With PBE+rVV10L, we obtain for AlCu(10-10) surface (R-3m) (slab thickness = 6.3 Å) a density of states within about 0.2 eV of the Fermi level of 0.327 states/eV per atom.
Calculations on a sheet of NbSe2 (P63/mmc) (2 layers) with PBE+D3(BJ) yield a mean distance to the nearest neighbour of 2.596 Å, a height between the outermost atoms of 9.471 Å and a mean spacing of the layers of 6.097 Å.
Calculations on Cu2HfSc(1 1 0) surface (P4/mmm) (slab thickness = 11.3 Å) with DFT (r2SCAN) yield a density of states within about 0.2 eV of the Fermi level of 1.013 states/eV per atom.
With PBE+D3(BJ), we obtain for AlGaO3 (R-3) a theoretical smallest direct gap of 3.983 eV. When AlGaO3 (alloy, R-3c) is measured, the band gap is 6.45 eV (film, XPS energy-loss onset).
Calculations on a neutral Y-on-Ag antisite in Cs2AgYF6 (Fm-3m) (40-atom cell) with WC yield a theoretical widest gap near the Fermi level of 3.034 eV and a theoretical gap between filled and empty levels of 0.000 eV.
With DFT (PBE), we obtain for a (001) slab of Si6Ta2W (t_film ≈ 13 Å, surface ∥ parent {0001}_hex) a lattice constant a of 4.738 Å, a lattice constant b of 8.293 Å, a mean distance to the nearest neighbour of 2.549 Å and a height between the outermost atoms of 11.10 Å.
Calculations on Sn_Sb in AlInPSb (R3m) (on 1 of 7 sublattice sites) with DFT (PBE) yield a density of states within about 0.4 eV of the Fermi level of 0.155 states/eV per atom.
With DFT (PBE), we obtain for GeO4Si(0 1 0) surface (Cmmm) (slab thickness = 6.2 Å) an electron affinity of 5.52 eV.
Calculations on Ti_Ta (site 1 of 2) in AgLiO6Ta2 (R3) (on 1 of 8 sublattice sites) with DFT (PBEsol) yield a lattice constant a of 5.319 Å, a lattice constant c of 13.84 Å, a mean distance from the doped site to its 6 nearest neighbours of 1.985 Å and a change in volume per atom of -1.022 %.
Calculations on AlAuNb6 (Pm-3) with DFT (PBEsol) (remark: doubtful) yield a density of states within about 0.4 eV of the Fermi level of 1.284 states/eV per atom.
Calculations on an isolated sheet of S3Sb4Te3 with DFT (PBE) yield a lattice constant a of 4.088 Å, a lattice constant b of 7.305 Å and a height between the outermost atoms of 7.236 Å.
Calculations on CoMn2Ni (Pmmm) with DFT (PBEsol) yield a theoretical band gap of 0.00 eV.
With DFT (PBEsol), we obtain for Li_Cu in CuMnO2 (P-1) (on 1 of 8 sublattice sites) a substitution energy of -2.03 eV.
Calculations on CuFeY3 (P63/m) with MS2 yield a net moment of 0.10 μB per atom.
With DFT (PBE), we obtain for α-elemental iron(1 1 1) surface (slab thickness = 12.1 Å) a theoretical band gap of 0.00 eV. Experimentally, bulk Fe (Im-3m) has a band gap of 0 eV (a metal, no gap).
With PET-OMAD-S (machine-learned potential), we obtain for C3NbTa2(10-10) surface (P-3m1) (slab thickness = 10.9 Å) a surface energy of 3.62 J/m².
With DFT (PBEsol), we obtain for AlPb3 (Pm-3m) a density of 9.763 g/cm³, a mean distance to the nearest neighbour of 3.391 Å, a lattice constant a of 4.796 Å, a mean distance from Pb to its 12 nearest neighbours of 3.391 Å and a mean distance from Al to its 12 nearest neighbours of 3.391 Å.
With rSCAN, we obtain for Ga substituting for Si (site 2 of 4) in SiO2 (P1) (1 in 8) a net spin moment of the cell of 1 μB and a largest spin moment on one atom of 0.211 μB.
With revTPSS, we obtain for Ge2O6Ti (C2) (remark: doubtful: it includes the strain energy of another functional's geometry) an energy of formation of -2.07 eV per atom.
Calculations on the (001) surface of rock-salt ScN (Fm-3m) (9.0 Å film) with DFT (PBE) yield a surface energy of 1.18 J/m².
Calculations on a neutral Sn-on-S antisite in Sn3S2Se (P-3m1) (24-atom cell, from the pure elements) with PET-OMAD-S (machine-learned potential) yield a defect formation energy of 1.69 eV.
Calculations on sphalerite-type cadmium(II) selenide(1 1 0) surface (slab thickness = 11.0 Å) with LAK yield an ionization potential of 6.06 eV. As measured, CdSe (phase not stated) has an ionisation energy of 6.62 eV (single crystal, (110) face, 1x1 surface).
With DFT (PBEsol), we obtain for neutral In_Ga in GaIn3P4 (Cm) (32-atom cell, μi = μi(pure element)) a defect formation energy of 0.26 eV.
With DFT (PBE), we obtain for ferroelectric sodium nitrite(1 1 0) surface (slab thickness = 12.1 Å) an electron affinity of 3.35 eV.
With DFT (PBEsol), we obtain for MnZn (Pm-3m) a volume of 12.7 Å³ per atom. When it is measured, the volume is 14.47 Å³/atom (diffraction).
With LAK, we obtain for a (0001) slab of Lu2O3 (lutetium(III) oxide) (approximately 12 Å thick, with S on the outermost O sites) an electron affinity of 4.82 eV.
Calculations on BiGeSbTe4 (R3m) with hybrid DFT (HSE06) (remark: doubtful: the step to a band edge, which was taken from another method's bands, may not hold here) yield a theoretical smallest direct gap of 0.374 eV. Measurements on BiGeSbTe4 (trigonal, R-3m) find a band gap of 0.2 eV.
With PBE0@PBE, we obtain for Al3BP4(0 1 0) surface (Cm) (slab thickness = 7.4 Å) an electron affinity of 3.33 eV.
With PBE+D3(BJ), we obtain for MgO4Zn3(11-20) surface (P3m1) (slab thickness = 4.9 Å) a theoretical band gap of 2.14 eV. Experimentally, MgO4Zn3 (alloy, P63mc) has a band gap of 3.83 eV (film, optical absorption).
With HSE06@PBE, we obtain for a (010) film of HfZrO4 (about 10 Å thick (on the ordered crystal's own axes), with Se for the outermost O) a theoretical smallest direct gap of 3.435 eV.
With DFT-LDA, we obtain for rock-salt lutetium monobismuthide(0 0 1) surface (slab thickness = 12.5 Å) (remark: doubtful: it includes the strain energy of another functional's geometry) a surface energy of 0.69 J/m².
With rev-vdW-DF2, we obtain for Cl_S in PdPtSSe3 (P21) (on 1 of 4 sublattice sites) a substitution energy of 0.36 eV.